Calculated properties

Task: estimate the BEEF-vdW result for TmPt2 [No. 227] (remark: 4f moments left out).
Answer: net spin moment 0.00 μB/atom

Q: What does PBE0 give for rock-salt CoO [Fm-3m] (remark: in its own antiferromagnetic order)?
A: The net spin moment is 0.00 μB/atom.

Q: What does AM05 give for Ni2SiO4 [Fd-3m] (remark: in its own antiferromagnetic order)?
A: The net spin moment is 0.00 μB/atom.

Task: estimate the OFR2 result for L12 TaRh3 [No. 221].
Answer: net spin moment 0.00 μB/atom

Q: What does vdW-DF-cx give for L21 Ni2ZrAl?
A: The net spin moment is 0.00 μB/atom.

Task: estimate the RPBE result for orthorhombic CuGeO3 [Pmma] (remark: it relaxed far from the starting structure; in its own antiferromagnetic order).
Answer: net spin moment 0.00 μB/atom

Q: What does optB88-vdW give for europium hexaboride (EuB6) [No. 221]?
A: The net spin moment is 0.98 μB/atom.
In the lab, it shows a saturation moment per atom of 1 μB (cubic hexaboride).

Q: What does HSE give for MgCr2O4 [Cmcm] (remark: in its own antiferromagnetic order)?
A: The net spin moment is 0.00 μB/atom.